Formula	Space group	Case	Functional	Remark	Maximum zone-center phonon frequency (no LO-TO splitting) [1/cm]	observed
BaSr3O4	Pm-3m	-1% biaxial strain in the (001) plane	rigid-ion Morse (force field)	without LO-TO splitting	462	-
CrSi2	P6422	-	HSE06	without LO-TO splitting	511	highest zone-centre phonon = 456 cm⁻¹ (the highest Raman-active mode, at 295 K, by Raman spectroscopy, on a single crystal)
Nb₂Ge	No. 189	-	PET-OMAD-S (machine-learned potential)	without LO-TO splitting	305	-
α-PbO2-type GeO₂	No. 60	under +5.4% shear between [001] and [010]	PET-OMAD-S (machine-learned potential)	without LO-TO splitting	786	unstrained GeO2 (rutile-type, P42/mnm): highest zone-centre phonon = 873 cm⁻¹ (300 K, micro-Raman spectroscopy)
MoPt₂Au₂	No. 164	+1% [11̄00] uniaxial strain	MACE-MPA-0 (machine-learned potential)	without LO-TO splitting	160	-
Pd₅Ge	No. 12	-	PET-OMat-S (machine-learned potential)	without LO-TO splitting	232	-
WZnAl2	I-4m2	+2% biaxial strain in the (001) plane	PBEsol	without LO-TO splitting	331	-
Ag₄Sn₂Se₃STe₂	No. 1	-	r2SCAN	without LO-TO splitting	336	-
PtIn6	P4/mmm	-	SevenNet-0 (machine-learned potential)	without LO-TO splitting	126	-
Zr₂Ir	No. 139	-	r2SCAN	without LO-TO splitting	236	-
PbTe	No. 11	external pressure of 1.5 GPa	r2SCAN	without LO-TO splitting	80	PbTe (rocksalt, Fm-3m) at ambient pressure: highest zone-centre phonon = 25.81 cm⁻¹ (single crystal, 100 K, inelastic neutron scattering)
Cu₂HOCl	No. 99	-	r2SCAN+D3(BJ)	without LO-TO splitting	3701	-